[DFT-r2SCAN] U3Si (C2/m): volume = 19.1 Å³/atom; vs experiment: U3Si (Pm-3m): volume = 20.52 Å³/atom (diffraction)
[DFT-r2SCAN] Zn3O (Pc): volume = 13.6 Å³/atom
[DFT-r2SCAN] PrZn3WN5 (P1): volume = 13.7 Å³/atom
[DFT-r2SCAN] orthorhombic Ba2Mg3Sn2 (Cmcm, No. 63): volume = 32.8 Å³/atom
[DFT-r2SCAN] hexagonal Co2GaGe (P-6m2, No. 187): volume = 12.5 Å³/atom
[r²SCAN+rVV10] triclinic BiGaO2(CO3) (P-1, No. 2): volume = 11.7 Å³/atom
[DFT-r2SCAN] orthorhombic Sc3Co3RuPd2In3 (Imm2, No. 44): volume = 16.3 Å³/atom
[DFT-r2SCAN] Mn2FeSn (P4/mmm): volume = 15.3 Å³/atom
[DFT-r2SCAN] tetragonal Ti5V2MnC8 (I4/mmm, No. 139): volume = 9.6 Å³/atom
[DFT-r2SCAN] tetragonal BaPb2MgCd4O8 (I4/mmm, No. 139): volume = 14.6 Å³/atom
[DFT-r2SCAN] rhombohedral Ti5Co8Rh2In5 (R-3m, No. 166): volume = 14.5 Å³/atom
[r²SCAN+U] orthorhombic Ti3Ru2Ir3Si2O20 (Cmmm, No. 65): volume = 9.9 Å³/atom
[DFT-r2SCAN] ZnAlN (P3m1): volume = 12.7 Å³/atom
[r²SCAN+U] LaCo2F7 (Pnma): volume = 13.1 Å³/atom
[DFT-r2SCAN] monoclinic K2Ba4Sr2Cr2ZrTiRu4O24 (C2/m, No. 12): volume = 12.5 Å³/atom
[DFT-r2SCAN] monoclinic Y4InN5 (P2/m, No. 10): volume = 14.8 Å³/atom